{"formula": "half-Heusler titanium cobalt antimonide", "case": "P = 4 GPa", "xc": "r2SCAN meta-GGA", "remark": "without LO-TO splitting", "ω_max(Γ) [1/cm]": 275, "experimental value": "TiCoSb (half-Heusler, F-43m) at ambient pressure: highest zone-centre phonon 264 cm⁻¹ (300 K, Raman spectroscopy)"}
{"formula": "TaVC", "sg": "P3m1, no. 156", "xc": "PET-OMat-S (machine-learned potential)", "remark": "without LO-TO splitting", "ω_max(Γ) [1/cm]": 628}
{"formula": "cubic Laves phase CaPd₂", "xc": "GGA-PBEsol", "remark": "without LO-TO splitting", "ω_max(Γ) [1/cm]": 258}
{"formula": "α-titanium", "xc": "GFN1-xTB (tight binding)", "remark": "without LO-TO splitting", "ω_max(Γ) [1/cm]": 305}
{"formula": "BN", "sg": "F-43m", "xc": "rev-vdW-DF2", "remark": "without LO-TO splitting", "ω_max(Γ) [1/cm]": 1033, "experimental value": "highest zone-centre phonon 1055 cm⁻¹ (zinc blende, UV Raman)"}
{"formula": "rock-salt ScAs", "sg": "Fm-3m", "xc": "r2SCAN meta-GGA", "remark": "without LO-TO splitting", "ω_max(Γ) [1/cm]": 234}
{"formula": "MgMoN₂", "sg": "P6₃/mmc, no. 194", "case": "P = 8 GPa", "xc": "GGA-PBEsol", "remark": "without LO-TO splitting", "ω_max(Γ) [1/cm]": 808}
{"formula": "rock-salt TiC", "sg": "Fm-3m", "case": "+0.8% biaxial strain in the (110) plane", "xc": "GFN1-xTB (tight binding)", "remark": "without LO-TO splitting", "ω_max(Γ) [1/cm]": 380}
{"formula": "In2GaAlN4", "sg": "P-42m", "xc": "GGA-PBEsol", "remark": "without LO-TO splitting", "ω_max(Γ) [1/cm]": 642}
{"formula": "BGaP2", "sg": "P-4m2", "xc": "GGA-PBEsol", "remark": "without LO-TO splitting", "ω_max(Γ) [1/cm]": 675}
{"formula": "rock-salt RbBr", "sg": "Fm-3m", "case": "at 1.5 GPa", "xc": "GGA-PBE", "remark": "without LO-TO splitting", "ω_max(Γ) [1/cm]": 97, "experimental value": "RbBr (Fm-3m): highest zone-centre phonon 88 cm⁻¹ (film, far-infrared transmission)"}
{"formula": "Hf₂ZrC₂N", "sg": "P-3m1, no. 164", "xc": "SevenNet-l3i5 (machine-learned potential)", "remark": "without LO-TO splitting", "ω_max(Γ) [1/cm]": 615}
{"formula": "TaWMo₂", "sg": "Cmm2, no. 35", "xc": "r2SCAN meta-GGA", "remark": "without LO-TO splitting", "ω_max(Γ) [1/cm]": 249}
{"formula": "AuCu3-type YIn₃", "case": "+1% biaxial strain parallel to (001)", "xc": "DFT-LDA", "remark": "without LO-TO splitting", "ω_max(Γ) [1/cm]": 172}
{"formula": "alpha-calcium fluoride", "case": "+3% biaxial strain parallel to (001)", "xc": "GGA-PBEsol", "remark": "without LO-TO splitting", "ω_max(Γ) [1/cm]": 326, "experimental value": "unstrained CaF2 (fluorite, Fm-3m): highest zone-centre phonon 323 cm⁻¹ (single crystal, 300 K, Raman spectroscopy)"}
{"formula": "fluorite-type cobalt disilicide", "case": "uniaxial strain ε = -0.75% along [001]", "xc": "PBE+rVV10L", "remark": "without LO-TO splitting", "ω_max(Γ) [1/cm]": 338}
{"formula": "rock-salt TaC", "sg": "Fm-3m", "case": "at 2.5 GPa", "xc": "DFT-LDA", "remark": "without LO-TO splitting", "ω_max(Γ) [1/cm]": 576}
{"formula": "Mg₃STe₂", "sg": "I-4m2, no. 119", "xc": "PBEsol+D3", "remark": "without LO-TO splitting", "ω_max(Γ) [1/cm]": 329}
{"formula": "HfMoCO", "sg": "P3m1, no. 156", "xc": "GGA-PBEsol", "remark": "without LO-TO splitting", "ω_max(Γ) [1/cm]": 683}
{"formula": "W₂Nb", "sg": "P-3m1, no. 164", "xc": "MACE-MPA-0 (machine-learned potential)", "remark": "without LO-TO splitting", "ω_max(Γ) [1/cm]": 237}
{"formula": "Li₂CuSb", "sg": "F-43m, no. 216", "case": "uniaxial strain ε = +1% along [111]", "xc": "GGA-PBEsol", "remark": "without LO-TO splitting", "ω_max(Γ) [1/cm]": 367}
{"formula": "HfNbN2", "sg": "P-6m2", "xc": "DFT-LDA", "remark": "without LO-TO splitting", "ω_max(Γ) [1/cm]": 669}
{"formula": "NiAs-type PtSn", "sg": "P63/mmc", "case": "at 4 GPa", "xc": "DFT-LDA", "remark": "without LO-TO splitting", "ω_max(Γ) [1/cm]": 207}
{"formula": "hcp Hf", "sg": "P63/mmc", "case": "at 4 GPa", "xc": "revPBE", "remark": "without LO-TO splitting", "ω_max(Γ) [1/cm]": 114}